First-principles data

- CsCl-type barium selenide: r2SCAN+rVV10 (remark: without LO-TO splitting) top zone-centre optical mode 87 cm-1 [expt.: BaSe (Fm-3m): highest zone-centre phonon 100 cm⁻¹ (infrared reflection TO mode)]
- Br1 C2 Cs1 N2 Ni1 in I4/mmm, No. 139: r2SCAN meta-GGA (remark: without LO-TO splitting) top zone-centre optical mode 2218 cm-1
- Cu2 Hg1 S4 Sn1 in Pmn2₁, No. 31: r2SCAN meta-GGA (remark: without LO-TO splitting) top zone-centre optical mode 352 cm-1
- CaP2S6 in C2/c: r2SCAN meta-GGA (remark: without LO-TO splitting) top zone-centre optical mode 636 cm-1
- Pt1 Si1 Ti1 in Pnma, No. 62: r2SCAN meta-GGA (remark: without LO-TO splitting) top zone-centre optical mode 449 cm-1
- PbThI6 in P-31c: r2SCAN+rVV10 (remark: without LO-TO splitting) top zone-centre optical mode 163 cm-1
- Au1 Sn1 in Pnma, No. 62: r2SCAN meta-GGA (remark: without LO-TO splitting) top zone-centre optical mode 142 cm-1
- Mg14MnCrO16 in Pmmm: r2SCAN+U (remark: without LO-TO splitting) top zone-centre optical mode 634 cm-1
- AlSiP3 in Pnma: r2SCAN meta-GGA (remark: without LO-TO splitting) top zone-centre optical mode 514 cm-1
- MoO₃ (molybdenum trioxide) in P6/mmm, No. 191: r2SCAN meta-GGA (remark: has imaginary modes; without LO-TO splitting) top zone-centre optical mode 927 cm-1 [expt.: MoO3 (α, orthorhombic, Pnma): highest zone-centre phonon 995 cm⁻¹ (powder, Raman-active modes only, Raman scattering)]
- BaBiO(BO3) in Pnma: r2SCAN meta-GGA (remark: without LO-TO splitting) top zone-centre optical mode 1302 cm-1
- Cu1 O14 P4 Ru2 in P1̄, No. 2: r2SCAN meta-GGA (remark: without LO-TO splitting) top zone-centre optical mode 1137 cm-1